First-principles data

[HSE] CsKTl2S4 (I422): calculated E_g (direct) = 2.36 eV
[HSE] HgCl (Cmcm, #63): calculated E_g (direct) = 4.02 eV
[r2SCAN+rVV10] NH4Cl (P-43m): calculated E_g (direct) = 5.78 eV
[HSE] RbRa2Nb3O10 (Cmc2_1, #36): calculated E_g (direct) = 4.68 eV, calculated SOC-corrected band gap = 4.07 eV, ρ = 6.49 g cm⁻³, E_compound − E_competing phases = 28 meV atom⁻¹
[HSE] MgSO4 (I-4, #82): calculated E_g (direct) = 7.40 eV, ρ = 1.89 g cm⁻³, E_compound − E_competing phases = 13 meV atom⁻¹; vs expt.: MgSO4 (Cmcm): density 2.93 g/cm³
[HSE] BSO4F (Cc, #9): calculated E_g (direct) = 8.94 eV
[HSE] CsC2N3 (P1, #1): calculated E_g (direct) = 3.92 eV
[HSE] Cd(OH)2 (Imm2, #44): calculated E_g (direct) = 3.39 eV
[r²SCAN] Sr2CuCrO3S (P4/nmm, #129): calculated E_g (direct) = 1.82 eV
[HSE] K3SbS4 (I-43m, #217): calculated E_g (direct) = 3.61 eV, ρ = 2.55 g cm⁻³, E_compound − E_competing phases = 8 meV atom⁻¹
[HSE] Cs2NaInCl6 (Fm-3m, #225): calculated E_g (direct) = 4.51 eV; vs expt.: optical gap 4.9 eV (powder, UV-vis absorption)
[r²SCAN] Na2ZnO2 (Pbcn): calculated E_g (direct) = 2.06 eV